DFT results

We ran rev-vdW-DF2 on ordered Ta0.5Nb0.5WSe4 (space group Pmm2) ((010)-plane biaxial strain: +1.6%) and found that its density of states within about 0.4 eV of the Fermi energy is 0.376 states/eV per atom, its strain energy per atom is 6.679 meV atom⁻¹ and its average of the two in-plane principal stresses (tension taken as positive) is 3.172 GPa.

When WMoO6 (space group P4/mmm) (at 12 GPa) is calculated with LDA (remark: doubtful), the density of states within about 0.2 eV of the Fermi energy is 0.084 states/eV per atom.

When a 2D sheet of niobium disulfide (NbS2) (constrained to the VS2 lattice) is calculated with PET-OMat-S (machine-learned potential) (remark: without LO-TO splitting), the ω_max(Γ) is 430 cm⁻¹.

When ordered Sc0.5Ga0.5N (space group P4/mmm) (at p = 3 GPa) is calculated with PBEsol, the atomic volume is 10 Å3/atom.

When ordered Si0.5Ge0.25Sn0.25 (space group P-4m2) ((001)-plane biaxial strain: +1.2%) is calculated with PBE, the lowest zone-centre optic mode frequency (negative when imaginary) is 81.62 cm⁻¹.

When B2 RuTi is calculated with SevenNet-l3i5 (machine-learned potential), the atomic volume is 15 Å3/atom. As measured, it has a volume of 14.47 Å³/atom (diffraction).

When In2ScN3 (space group P3m1) is calculated with PBEsol (remark: without LO-TO splitting), the ω_max(Γ) is 615 cm⁻¹.

We ran LDA on CoCu2 (space group Fm-3m) and found that its formation energy is 0.9 eV/atom.

We ran PBE on a 2D sheet of BiScSe2Te (remark: doubtful) and found that its ionization energy is 6.2 eV.

When ordered Ge1.5Si1.5N4 (space group P-6) is calculated with HSEsol, the calculated lowest direct band-gap energy E_dir is 4.443 eV.

When Ti3Pt (space group Pm-3n) (+3% uniaxial strain along [111]) is calculated with PET-OMat-S (machine-learned potential), the strain energy per atom is 6.369 meV atom⁻¹ and the σ_uniaxial (tensile > 0) is 4.402 GPa.

When dicalcium germanide (Ca2Ge) (space group P63/mmc) (at p = 2 GPa) is calculated with PET-MAD-S 1.6 (machine-learned potential), the atomic volume is 25 Å3/atom. In experiments on Ca2Ge (P63mc) at ambient pressure, the volume is 31.39 Å³/atom (diffraction).

When a 2D sheet of HfSnS4 (constrained to the SnPtS4 lattice) is calculated with optB88-vdW (remark: doubtful: the gap is so narrow that the bands may be inverted), the electron band mass is 0.30 mₑ.

When Sc2O2Te (space group I4/mmm) (uniaxially strained by -1% along [001]) is calculated with PET-OMAD-S (machine-learned potential), the atomic volume is 15 Å3/atom.

We ran r2SCAN on a 2D sheet of gallium telluride (GaTe) (isotropic in-plane strain of +2%) and found that its mean nearest-neighbour distance is 2.568 angstrom, its thickness between the outermost atoms is 4.880 angstrom, its shortest Ga–neighbor distance in the first coordination shell is 2.438 angstrom and its first-shell Ga bond distance (max.) is 2.699 angstrom.

We ran rev-vdW-DF2 on SnReS2Se2 (space group P3m1) and found that its formation energy is -0.2 eV/atom.

When rock-salt TaC (space group Fm-3m) is calculated with rSCAN, the density of states within about 0.2 eV of the Fermi energy is 0.302 states/eV per atom and the average v_F is 10.00 10⁵ m/s.

When TiZrHfN3 (space group P3m1) (uniaxially strained by +1% along [0001]) is calculated with rev-vdW-DF2, the calculated electronic band gap is 0.0 eV.

We ran PBEsol on MoSc2N2O2 (space group P-6m2) and found that its density of states within about 0.2 eV of the Fermi energy is 0.426 states/eV per atom.

We ran LDA on ordered Ga0.125Al0.875P (space group Pm) (uniaxially strained by +2% along [010]) and found that its electron band mass is 0.31 mₑ.

When MnAl (space group P4/mmm) is calculated with PBEsol (remark: not the ground state), the density of states within about 0.4 eV of the Fermi energy is 1.403 states/eV per atom, the highest phonon frequency at q = 0 for the cell used in the calculation is 382.5 cm⁻¹ and the maximum spin magnetic moment on a single atom is 1.613 μ_B. Measurements on MnAl (τ, P4/mmm) find an ordered moment of 1.94 μB (for Mn).

We ran PBEsol on LiAgCl2 (space group P4/mmm) and found that its formation energy is -1.1 eV/atom.

When a 2D sheet of ordered Hf0.75Zr0.25Se1.75Te0.25 is calculated with PBE (remark: doubtful), the density of states within about 0.2 eV of the Fermi energy is 0.100 states/eV per atom.

When Ga6ZnSiN8 (space group P-42m) ([110]–[001] shear strain: +2.4%) is calculated with PET-OMat-S (machine-learned potential), the strain energy per atom is 2.976 meV atom⁻¹ and the shear stress σ_s is 3.448 GPa.